MnSb2S4 (Pnma): calculated and measured properties

Volume: expt.: 22.45 Å³/atom (diffraction) | calculated: r²SCAN+rVV10 22.32 Å³/atom; r²SCAN 23.13 Å³/atom
Density: expt.: 4.512 g/cm³ (single crystal, 295 K, X-ray density, single-crystal X-ray diffraction) | calculated: r²SCAN 4.38 g/cm³; r²SCAN+rVV10 4.53 g/cm³